DFT-r2SCAN gives a V<sub>Rh</sub><sup>0</sup> center in MgCu2-type Rh<sub>2</sub>Ba (24-site supercell) (remark: doubtful: the average over energy may be far from the value at the Fermi level itself, and can even change the other way) a DOS within ~0.4 eV of E<sub>F</sub> of 1.111 states/eV per atom. DFT-PBEsol gives a B<sub>i</sub><sup>0</sup> center in NbYBe<sub>2</sub>Si<sub>2</sub> (P-3m1) (biaxially strained by +2% in the (0001) plane (ordered-cell indices), supercell of 24 atoms) a DOS within ~0.4 eV of E<sub>F</sub> of 0.272 states/eV per atom. DFT-PBE gives ordered Hf<sub>0.25</sub>Zr<sub>0.75</sub>Al<sub>3</sub> (Amm2) (remark: doubtful: it relaxed to a cell whose proportions differ from the given one's by over 8%) a DOS within ~0.4 eV of E<sub>F</sub> of 0.262 states/eV per atom and an energy relative to the composition-weighted average of ZrAl<sub>3</sub> and HfAl<sub>3</sub> in their I4/mmm forms of 0.117 meV/atom. DFT-PBEsol gives a neutral Al-on-Ag antisite in AgAl (P-6m2) (36-atom cell) a DOS within ~0.4 eV of E<sub>F</sub> of 0.287 states/eV per atom. DFT-PBEsol gives a Co<sub>Si</sub><sup>0</sup> center (site 1 of 2) in PtCoSi<sub>2</sub> (Pmn2<sub>1</sub>) (32-site supercell) a DOS within ~0.4 eV of E<sub>F</sub> of 0.406 states/eV per atom, a spin polarization near the Fermi level of -16.25 %, a net spin magnetisation per cell of 3.329 μ_B and a highest spin moment of any atom of 1.837 μ_B. DFT-r2SCAN gives TaHfCN (R3m) a DOS within ~0.4 eV of E<sub>F</sub> of 0.275 states/eV per atom. DFT-PBEsol predicts that Au substituting for Co in IrCoAl2 (P4/mmm) (25% Au) has a DOS within ~0.4 eV of E<sub>F</sub> of 0.374 states/eV per atom, a spin polarization near the Fermi level of 6.65 %, a net spin magnetisation per cell of 1.664 μ_B and a highest spin moment of any atom of 0.561 μ_B. PW91 gives NiCo<sub>2</sub>Fe<sub>3</sub> (P2/m) a DOS within ~0.4 eV of E<sub>F</sub> of 0.903 states/eV per atom, a spin polarization near the Fermi level of -67.84 % and a highest spin moment of any atom of 2.812 μ_B. DFT-PBE predicts that a neutral Te vacancy in In2TeSe (P4/mmm) (32-atom cell) has a DOS within ~0.4 eV of E<sub>F</sub> of 0.362 states/eV per atom. rSCAN predicts that a Cl<sub>N</sub> center (next to 1 Hf, 2 Mo and 3 Ti) in MoTi<sub>2</sub>Hf<sub>3</sub>N<sub>6</sub> (Pm) (16.7% Cl substitution) has a DOS within ~0.4 eV of E<sub>F</sub> of 0.328 states/eV per atom. SCAN gives a Hf<sub>Ti</sub> center in Ti<sub>2</sub>Zr<sub>3</sub>Si<sub>3</sub> (P6<sub>3</sub>/mcm) (12.5% Hf substitution) a DOS within ~0.4 eV of E<sub>F</sub> of 0.537 states/eV per atom. PW91 gives ordered SnTeS<sub>0.5</sub>Se<sub>0.5</sub> (Cm) a DOS within ~0.4 eV of E<sub>F</sub> of 0.374 states/eV per atom. DFT-r2SCAN gives MoTiSi (Ima2) a DOS within ~0.4 eV of E<sub>F</sub> of 0.698 states/eV per atom. DFT-PBEsol gives AlV<sub>2</sub>O<sub>4</sub> (I4<sub>1</sub>/amd) (remark: doubtful) a DOS within ~0.4 eV of E<sub>F</sub> of 0.384 states/eV per atom. DFT-PBE predicts that W3Ru3AlSi2 (P-62m) has a DOS within ~0.4 eV of E<sub>F</sub> of 0.823 states/eV per atom. DFT (LDA) gives a Sn<sub>Zn</sub> center in Al<sub>4</sub>ZnPd (I422) (substitution level 1/4) a DOS within ~0.4 eV of E<sub>F</sub> of 0.320 states/eV per atom. DFT-PBE gives a V<sub>Si</sub><sup>0</sup> center in NbSiC<sub>2</sub> (R3m) (28-site supercell) a DOS within ~0.4 eV of E<sub>F</sub> of 0.295 states/eV per atom. vdW-DF predicts that a Sb<sub>Nb</sub> center in WNbS<sub>4</sub> (P-6m2) (substitution level 1/4) has a DOS within ~0.4 eV of E<sub>F</sub> of 0.240 states/eV per atom. PBE+D3(BJ) gives a V<sub>W</sub><sup>0</sup> center (site 2 of 2) in MoW<sub>2</sub>NbSe<sub>8</sub> (Pmm2) (24-site supercell) a DOS within ~0.4 eV of E<sub>F</sub> of 0.636 states/eV per atom. DFT-r2SCAN gives an In<sub>Cu</sub> center in CuSnO<sub>2</sub> (P4mm) (substitution level 1/8) a DOS within ~0.4 eV of E<sub>F</sub> of 0.230 states/eV per atom. DFT-PBE gives a neutral Si vacancy in tetragonal WSi2 (I4/mmm) (27-atom cell) a DOS within ~0.4 eV of E<sub>F</sub> of 0.328 states/eV per atom. GFN1-xTB (tight binding) predicts that a neutral Se-on-S antisite (next to 3 Ti) in TiMoS2Se2 (P3m1) (24-atom cell) (remark: doubtful: it relaxed to a cell whose proportions differ from the given one's by over 8%) has a DOS within ~0.4 eV of E<sub>F</sub> of 0.524 states/eV per atom. DFT-PBE predicts that C38-type manganese aluminum germanide has a DOS within ~0.4 eV of E<sub>F</sub> of 0.492 states/eV per atom, a spin polarization near the Fermi level of -31.41 % and a highest spin moment of any atom of 1.806 μ_B. In the lab, MnAlGe (P4/nmm) shows an ordered moment of 1.4 μB (powder, for Mn, neutron diffraction). DFT-r2SCAN predicts that Ge<sub>3</sub>Si<sub>2</sub>C (Cm) has a DOS within ~0.4 eV of E<sub>F</sub> of 0.069 states/eV per atom. r²SCAN+D3(BJ) predicts that ReMo<sub>2</sub>TaS<sub>8</sub> (Pmm2) has a DOS within ~0.4 eV of E<sub>F</sub> of 0.355 states/eV per atom. LAK gives Ge<sub>5</sub>Si<sub>2</sub>C (P3m1) a DOS within ~0.4 eV of E<sub>F</sub> of 0.064 states/eV per atom. DFT-PBE gives a P<sub>S</sub> center (next to 1 Mo and 2 Ta) in a sheet of MoTaS<sub>4</sub> (6.25% P substitution) a DOS within ~0.4 eV of E<sub>F</sub> of 0.491 states/eV per atom. PBE+D3(BJ) gives a neutral La vacancy in La4InSnGe4 (P4/m) (30-atom cell) a DOS within ~0.4 eV of E<sub>F</sub> of 0.505 states/eV per atom. DFT-PBEsol predicts that an In<sub>Si</sub> center (next to 2 Co, 2 Ni and 6 Si) in Ni<sub>4</sub>CoSi<sub>10</sub> (Immm) (10% In substitution) (remark: doubtful: the average over energy may be far from the value at the Fermi level itself, and can even change the other way) has a DOS within ~0.4 eV of E<sub>F</sub> of 0.235 states/eV per atom. rev-vdW-DF2 gives a V<sub>S</sub><sup>0</sup> center (site 7 of 8) in MoW<sub>2</sub>NbS<sub>8</sub> (P3m1) (36-site supercell) a DOS within ~0.4 eV of E<sub>F</sub> of 0.251 states/eV per atom. DFT-r2SCAN gives Hf<sub>2</sub>Si<sub>2</sub>PI (P4mm) a DOS within ~0.4 eV of E<sub>F</sub> of 0.246 states/eV per atom. r²SCAN+rVV10 gives a Cr<sub>Nb</sub> center in WNbSe<sub>4</sub> (P-6m2) (substitution level 1/4) a DOS within ~0.4 eV of E<sub>F</sub> of 0.200 states/eV per atom, a spin polarization near the Fermi level of -37.96 %, a net spin magnetisation per cell of 2.657 μ_B and a highest spin moment of any atom of 2.443 μ_B.